First-principles data

## AlGa3P4 (P-43m), -1.5% biaxial strain in the (001) plane
PBE+D3(BJ) results
energy relative to the unstrained cell: 4.069 meV/atom
mean in-plane stress, positive in tension: -2.101 GPa

## Li2HgGeO4 (C2221)
MS2 results
mean electron mass: 0.39 m_e

## cubic BaTiO3 (Pm-3m), [110] axis strained uniaxially by +1.5%
WC results
mean electron mass: 0.56 m_e
experimental value: unstrained BaTiO3 (phase not stated): electron mass = 10 m_e (smallest effective mass, slightly oxygen-deficient)

## Mn2AlAs3 (P-6m2), at 6 GPa
PBEsol results
remark: doubtful: the run may have ended in a false, metastable or unconverged electronic or spin state
net moment: 0.9 μB/atom

## ordered Si0.5Ge2.5N4 (I-4), +0.75% (001) biaxial strain
PBEsol results
energy relative to the unstrained cell: 0.796 meV/atom
mean in-plane stress, positive in tension: 1.893 GPa

## double perovskite Sr2NiMoO6 (I4/m), [100] axis strained uniaxially by +1%
PBEsol results
net moment: 0.2 μB/atom

## Au2In3Sb (R3m)
PBEsol results
density of states within about 0.2 eV of the Fermi level: 0.373 states/eV per atom

## ordered EuS0.5Te0.5 (P4/mmm), [001] axis strained uniaxially by -2%
PBE results
volume: 30 Å³/atom

## HfSnTe4 (Imma)
PET-OMAD-S (machine-learned potential) results
remark: without LO-TO splitting
top optical phonon: 169 cm-1

## LiTaO3 (Cmcm)
PET-MAD-S 1.6 (machine-learned potential) results
volume: 14 Å³/atom
experimental value: LiTaO3 (R3c): volume = 10.56 Å³/atom (diffraction)

## rutile SnO2 (P42/mnm)
PET-MAD-S 1.6 (machine-learned potential) results
volume: 12 Å³/atom
experimental value: volume = 11.92 Å³/atom (diffraction)

## Mo3Ir (Pm-3n), +1.2% biaxial strain in the (001) plane
PBEsol results
volume: 15 Å³/atom

## NbSbBr (P3m1)
PBE+D3(BJ) results
energy of formation: -0.4 eV/atom

## InBNP (P3m1)
PBEsol results
remark: doubtful
elastic constant C44: 48.72 GPa
Poisson's ratio (Hill average): 0.266
longitudinal speed of sound in a polycrystal: 6.773 km/s
transverse speed of sound in a polycrystal: 3.825 km/s
elastic Debye temperature: 529.2 K

## Ni4TiSiO8 (F-43m)
MACE-MPA-0 (machine-learned potential) results
shear modulus (Hill average): 75.28 GPa
Young's modulus (Hill average): 197.3 GPa
elastic constant C11: 280.5 GPa
elastic constant C12: 120.5 GPa
elastic constant C44: 72.30 GPa
Poisson's ratio (Hill average): 0.311

## Re3N (P-6m2), +1% (11-20) biaxial strain
PBEsol results
strain normal to the (11-20) plane: -0.736 %

## CuAu-ordered GaAlAs2 (P-4m2)
PBEsol results
remark: doubtful
mean electronic relative permittivity: 11.62

## PbSnS2 (Imma)
PBEsol results
energy relative to the R-3m order: 1.450 meV/atom

## Sr2TiRuO6 (I4/m), +1% biaxial strain parallel to (001), zero out-of-plane strain
MACE-MPA-0 (machine-learned potential) results
energy relative to the unstrained cell: 2.630 meV/atom
mean in-plane stress, positive in tension: 3.317 GPa

## Co4GaGe3 (R3)
PBEsol results
volume: 12 Å³/atom

## FeNiSSe (Pmm2), +2% (001) biaxial strain
rev-vdW-DF2 results
density of states within about 0.4 eV of the Fermi level: 0.736 states/eV per atom
largest spin moment on one atom: 2.040 μB
energy relative to the unstrained cell: 4.456 meV/atom
mean in-plane stress, positive in tension: 2.120 GPa

## Ba2GaTaO6 (P4/mmm), +2.4% biaxial strain in the (100) plane
MACE-MPA-0 (machine-learned potential) results
lowest optical phonon at the zone centre (negative if imaginary): -128.0 cm⁻¹

## ordered PbZr0.5Ti0.5O3 (P4/mmm)
MACE-MPA-0+D3(BJ) (machine-learned potential) results
remark: without LO-TO splitting
top optical phonon: 738 cm-1

## Zr3Mo2Si3 (P63/mcm), using the Zr3Ti2Si3 cell parameters
r²SCAN results
mean distance to the nearest neighbour: 2.702 Å
mean distance from the Mo site to its 8 nearest neighbours: 2.717 Å

## AlTaO4 (C2/m), -3.6% (001) biaxial strain
PBE0@PBE results
calculated smallest direct gap: 7.061 eV

## MoNbS3Se (Pm)
GFN1-xTB (tight binding) results
volume: 17 Å³/atom

## SrSnPCl (R3m)
revTPSS results
remark: doubtful: it includes the strain energy of another functional's geometry
energy of formation: -1.2 eV/atom

## ordered W0.75Mo0.25O3 (P4), +2% [001] uniaxial strain, lateral dimensions fixed
PBEsol results
mean distance to the nearest neighbour: 1.823 Å
shortest distance from O to its first shell of neighbours: 1.727 Å
longest distance from O to its first shell of neighbours: 1.903 Å

## HfZr2WCl12 (R-3m)
PBEsol results
volume: 29 Å³/atom

## ordered Mg0.5Zn0.5H2O2 (P2/m)
MACE-MPA-0+D3(BJ) (machine-learned potential) results
shear modulus (Hill average): 28.34 GPa
Young's modulus (Hill average): 75.17 GPa
Poisson's ratio (Hill average): 0.326

## CuAu-type In0.5Ga0.5P
PBE results
volume: 24 Å³/atom

## ordered Cd0.5Zn0.5S (R3m), -1.5% biaxial strain parallel to (10-10), zero out-of-plane strain
Stillinger-Weber (force field) results
lowest optical phonon at the zone centre (negative if imaginary): 107.9 cm⁻¹